We ran GAM on AgLiCdSiS4 [I-4] and found that its volume is 22.6 Å³ per atom.
We ran rev-vdW-DF2 on ordered Sc2S1.5Te1.5 [Cm] and found that its volume is 25.1 Å³ per atom.
We ran DFT (r2SCAN) on YRu3AlSn [P6_3/mmc] ((0001) biaxial strain, ε = +3.6%) and found that its volume is 19.0 Å³ per atom.
We ran DFT-LDA on CdGeSe [P3m1] and found that its volume is 21.1 Å³ per atom.
When Ni2AuAl5 [P2] is calculated with SevenNet-l3i5 (machine-learned potential), the volume is 14.2 Å³ per atom.
When tantalum(IV) sulfide [R-3m] (uniaxial strain ∥ [11-20]: -3%) is calculated with rev-vdW-DF2, the volume is 19.2 Å³ per atom. In experiments on unstrained TaS2 (Fmm2), the volume is 35.06 Å³/atom (diffraction).
When AgGa2PSe2 [I-4m2] is calculated with DFT (PBEsol), the volume is 22.8 Å³ per atom.
When Te2SeSO8 [Cm] (uniaxial strain ∥ [100]: -1.6%) is calculated with MACE-MPA-0 (machine-learned potential), the volume is 16.2 Å³ per atom.